We ran DFT-PBEsol on a ReB2-type ruthenium diboride(11-20) slab (film thickness 8.7 Å) and found that its density of states within about 0.2 eV of the Fermi level is 0.304 states/eV per atom.
When the neutral gold vacancy (V<sub>Au</sub>) in tetragonal BaMgAu<sub>2</sub>Ga (space group I-4m2) (25-atom cell, chemical potentials of the pure elements) is calculated with optB88-vdW (remark: doubtful: it includes the strain energy of another functional's geometry), the formation energy is 1.5 eV.
We ran DFT-r2SCAN on cadmium at the silver position (Cd<sub>Ag</sub>) (site 2 of 4) in monoclinic Ag<sub>4</sub>HgGe<sub>2</sub>S<sub>7</sub> (space group Cc) (sublattice concentration 1/8) and found that its lattice constant a is 17.96 Å, its lattice constant b is 6.839 Å, its lattice constant c is 10.54 Å, its mean distance from the doped site to its 4 nearest neighbours is 2.557 Å and its change in volume per atom is 1.792 %.
We ran vdW-DF3-opt2 on chlorine at the oxygen position (Cl<sub>O</sub>) in orthorhombic LaGaOS<sub>2</sub> (space group Pbcm) (sublattice concentration 1/8) and found that its computed widest gap near the Fermi level is 1.850 eV and its computed gap between filled and empty levels is 0.000 eV. In the lab, undoped LaGaOS2 (Pbcm) shows a band gap of 3.0 eV (diffuse reflectance).
We ran DFT (LDA) on cubic VCo (space group Pm-3m) and found that its magnetic moment is 0.9 μB/atom.
We ran HSEsol+SOC on the (100) surface of SrReO3 (space group C2/m) (12.3 Å film) (remark: doubtful: it includes the strain energy of another functional's geometry) and found that its surface energy is 0.5 J/m2.
When a hexagonal BaCrS<sub>3</sub>(10-10) slab (space group P6<sub>3</sub>/mmc) (film thickness 22.8 Å) is calculated with DFT-PBEsol, the magnetic moment is 0.4 μB/atom.
We ran HSE06+D3(BJ) on trigonal Sn<sub>3</sub>GeSSe<sub>7</sub> (space group P3m1) and found that its computed widest gap near the Fermi level is 0.829 eV and its computed gap between filled and empty levels is 0.829 eV.
We ran r2SCAN+SOC on a tetragonal Pd<sub>4</sub>Te(1 0 1) slab (space group P-42<sub>1</sub>c) (film thickness 7.9 Å) and found that its density of states within about 0.2 eV of the Fermi level is 0.727 states/eV per atom.
When rhombohedral Co<sub>3</sub>Cu<sub>2</sub>Al<sub>2</sub> (space group R3m) is calculated with MACE-MPA-0 (machine-learned potential), the volume is 13 Å³/atom.
When the (110) surface of Y5ScAl4 (space group P4/mmm) (5.0 Å film) is calculated with r2SCAN+SOC (remark: doubtful: it includes the strain energy of another functional's geometry), the surface energy is 1.1 J/m2.
We ran HISS on a tetragonal HfZrTi<sub>2</sub>As<sub>2</sub>(1 0 0) slab (space group I4mm) (film thickness 5.6 Å) and found that its computed band gap is 0.0 eV.
When a neutral indium-on-antimony antisite (In<sub>Sb</sub>) (site 1 of 6) in monoclinic In<sub>3</sub>Ga<sub>4</sub>AsSb<sub>6</sub> (space group Cm) (42-atom supercell) is calculated with HISS (remark: doubtful: the moment doesn't fit the electron count, so bands are partly filled on this k-mesh), the computed gap between filled and empty levels is 0.000 eV, the net spin moment of the cell is 1 μB and the largest spin moment on one atom is 0.090 μB.
We ran DFT (LDA) on chromium at the rhodium position (Cr<sub>Rh</sub>) in rhombohedral NaRhSe<sub>2</sub> (space group R-3m) (sublattice concentration 1/7) (remark: doubtful: it includes the strain energy of another functional's geometry) and found that its substitution energy is 0.2 eV.
When a monoclinic BeZnTe<sub>2</sub>(0 1 0) slab (space group Cm) (film thickness 6.2 Å) is calculated with DFT-r2SCAN, the computed band gap is 1.8 eV.
We ran DFT-PBEsol on Cd substituting for Fe in cubic perovskite SrFeO3 (space group Pm-3m) (1 in 7) and found that its density of states within about 0.4 eV of the Fermi level is 0.221 states/eV per atom, its spin polarisation near the Fermi level is -39.02 %, its net spin moment of the cell is 20.14 μB and its largest spin moment on one atom is 2.535 μB.
We ran DFT-r2SCAN on copper at the cobalt position (Cu<sub>Co</sub>) (site 3 of 4) in trigonal Ta<sub>3</sub>NbCo<sub>8</sub> (space group P3m1) (sublattice concentration 1/24) and found that its density of states within about 0.4 eV of the Fermi level is 1.140 states/eV per atom, its spin polarisation near the Fermi level is -14.14 % and its largest spin moment on one atom is 1.772 μB.
When platinum at the copper position (Pt<sub>Cu</sub>) in rhombohedral Nb<sub>3</sub>Mo<sub>3</sub>CuAl (space group R3) (sublattice concentration 1/4) is calculated with DFT-HSE06, the substitution energy is -2.2 eV.
When a two-dimensional (2D) nanosheet of monoclinic TiSn<sub>3</sub>S<sub>3</sub>Se<sub>5</sub> (space group Pm) (N = 2 layers) is calculated with r2SCAN+D3(BJ) (remark: doubtful), the ionization potential is 6.4 eV.
We ran r2SCAN+SOC on a neutral tin-on-gold antisite (Sn<sub>Au</sub>) (9-fold site) in tetragonal BaAu<sub>2</sub>AlSn (space group P4/nmm) (30-atom cell, chemical potentials of the pure elements) (remark: doubtful: it includes the strain energy of another functional's geometry) and found that its formation energy is 0.8 eV.
When the (11-20) surface of VMo2CrN4 (space group P3m1) (6.9 Å film) is calculated with MACE-MPA-0 (machine-learned potential), the surface energy is 1.9 J/m2.
We ran AM05 on the neutral aluminum vacancy (V<sub>Al</sub>) in θ-Al<sub>2</sub>Cu (24-atom supercell) and found that its density of states within about 0.4 eV of the Fermi level is 0.365 states/eV per atom.
We ran DFT-PBEsol on Ge substituting for Pb (site 2 of 2) in Pb3O4 (space group Pbam) (1 in 12) and found that its substitution energy is 0.1 eV.
When a tetragonal PtSe(1 1 0) slab (space group P4<sub>2</sub>/m) (film thickness 11.9 Å) is calculated with DFT-r2SCAN, the surface energy is 1.2 J/m2.
We ran DFT-PBEsol on a trigonal ZrTa<sub>2</sub>SiC<sub>4</sub>(11-20) slab (space group P3m1) (film thickness 8.4 Å) and found that its work function is 3.7 eV.
When a tetragonal MgTiCuIn(1 1 0) slab (space group P4mm) (film thickness 10.7 Å) is calculated with DFT-HSE06 (remark: doubtful: it includes the strain energy of another functional's geometry), the surface energy is 1.2 J/m2.
When a tetragonal Y<sub>3</sub>ScIn<sub>4</sub>(1 1 0) slab (space group P4/mmm) (film thickness 12.9 Å) is calculated with MACE-MPA-0 (machine-learned potential), the surface energy is 0.9 J/m2.
We ran DFT-r2SCAN on triclinic NiTa<sub>2</sub>F<sub>12</sub> (space group P-1) and found that its largest spin moment on one atom is 1.776 μB.
When Hf5Co4Pd (space group P4/mmm) is calculated with PBEsol+SOC, the computed band gap is 0.0 eV.
When triclinic SrP<sub>4</sub> (space group P-1) is calculated with DFT (LDA), the computed gap between filled and empty levels is 0.105 eV.
When orthorhombic Na<sub>4</sub>C<sub>4</sub>P<sub>3</sub>N (space group Fmm2) is calculated with DFT-r2SCAN (remark: doubtful), the electron effective mass is 1.07 m_e.
When a sheet of SnHgSe2 (space group R3m) (2 layers) is calculated with DFT-HSE06, the computed smallest direct gap is 0.412 eV.